Zn2SeTe in P3m1 by PET-MAD-S 1.6+D3(BJ) (machine-learned potential) -> atomic volume 25 A^3/atom
TaCoSb in F-43m by PET-OMat-S (machine-learned potential) -> atomic volume 18 A^3/atom
Co4AlFe3 in Im-3m by PET-OMat-S (machine-learned potential) -> atomic volume 12 A^3/atom
NaSi2N3 in Cmc21 by CHGNet 0.3.0 (machine-learned potential) -> atomic volume 11 A^3/atom; vs measured: volume 10.59 Å³/atom (293 K, diffraction)
SnPbS2 in P4/mmm by SevenNet-0 (machine-learned potential) -> atomic volume 26 A^3/atom
Ge2SeTe in Cm by PET-OMat-S (machine-learned potential) -> atomic volume 26 A^3/atom
Cu12Sn2SiGe in Fmm2 by AM05 -> atomic volume 13 A^3/atom
In4AlP2As3 in R3m by PBE -> atomic volume 27 A^3/atom
yttrium scandium nitride (YSc4N5) in I4/m by PBEsol -> atomic volume 12 A^3/atom
cobalt copper germanide (CoCuGe2) in Pmn21 by PET-OMat-S (machine-learned potential) -> atomic volume 14 A^3/atom
Zn3SiO5 in P4/nmm by SevenNet-l3i5 (machine-learned potential) -> atomic volume 11 A^3/atom
intermetallic RbSn3 in P63/mmc by PBEsol -> atomic volume 33 A^3/atom
PtNiGeSi in P21/m by r2SCAN -> atomic volume 14 A^3/atom
titanium chloride (TiCl4) in C2/c by PBE+D3(BJ) -> atomic volume 25 A^3/atom; vs measured: TiCl4 (P21/c): volume 29.62 Å³/atom (150 K, diffraction)
K4Na4O2ICl3 in Amm2 by r2SCAN -> atomic volume 27 A^3/atom
CdPb3S2Se2 in I4/mmm by PBEsol -> atomic volume 26 A^3/atom
yttrium scandium indium nitride (YSc2InN4) in I-4m2 by r2SCAN -> atomic volume 13 A^3/atom
hafnium titanium vanadium hydride (HfTiV4H8) in I-4 by PBE -> atomic volume 8 A^3/atom
Y2ScAl2In3N8 in Cmm2 by r2SCAN -> atomic volume 12 A^3/atom
magnesium tin oxide (MgSn2O3) in P21/m by PET-OMat-S+D3(BJ) (machine-learned potential) -> atomic volume 15 A^3/atom
zinc-blende AlP in F-43m by PBEsol -> atomic volume 20 A^3/atom
SnSeS in P2/m by r2SCAN+rVV10 -> atomic volume 25 A^3/atom
MgZnRh4O8 in F-43m by PBE -> atomic volume 11 A^3/atom
intermetallic Mg2AgLa in Fm-3m by PBE -> atomic volume 24 A^3/atom